Simulation summary

r²SCAN+rVV10+SOC run on C6F4I2 (space group P21/c), ε_biax = -1% in the (001) plane finished: hole effective mass (harmonic mean over directions) = 1.881 m₀
BEEF-vdW run on TiMnCoSn (space group F-43m) finished: density of states within about 0.2 eV of the Fermi energy = 0.269 states/eV per atom, average electron speed at the Fermi level = 1.445 10⁵ m/s, shear modulus (VRH average) = 99.01 GPa, Hill Young's modulus EH = 249.8 GPa, elastic tensor component C11 = 299.9 GPa, elastic tensor component C12 = 111.7 GPa
LDA run on LiBiO2 (space group P4/nmm) finished: hole effective mass (harmonic mean over directions) = 0.263 m₀, optical transition energy (median) = 3.927 eV
PET-OMAD-S+D3(BJ) (machine-learned potential) run on wolframite-type magnesium tungsten oxide finished: atomic volume = 11 Å³ per atom [experiment: volume = 11.00 Å³/atom (diffraction)]
PBEsol run on Nb5RuGe2 (space group P-4m2) finished: bulk modulus B0 = 206 GPa
HSE06 run on CdZn5Se2Te4 (space group P3m1), on the lattice of MgZn5Se2Te4 finished: theoretical energy gap = 1.2 eV
PBEsol run on tetragonal double perovskite Cs2AgAuCl6 (remark: doubtful) finished: ε(0) = 14
PBEsol run on Ir7Ga (space group Fm-3m) finished: density of states within about 0.2 eV of the Fermi energy = 0.812 states/eV per atom, shear modulus (VRH average) = 189.1 GPa, Hill Young's modulus EH = 481.2 GPa, elastic tensor component C11 = 540.3 GPa, elastic tensor component C12 = 258.8 GPa, elastic tensor component C44 = 230.4 GPa
MS1 run on Ta2Co2SiGe (space group Pm) finished: density of states within about 0.2 eV of the Fermi energy = 0.690 states/eV per atom
r2SCAN run on Zn4SeTe2S (space group Cm), +1.6% uniaxial strain along [001] finished: theoretical direct band gap = 1.319 eV
PBE0-1/3 run on Cu2Mo2O7 (space group P-1) finished: min. optical phonon freq. at Γ (imag. as negative) = 31.35 cm^-1
r²SCAN+SOC run on Ta4Nb5 (space group P-3m1) finished: density of states within about 0.2 eV of the Fermi energy = 1.336 states/eV per atom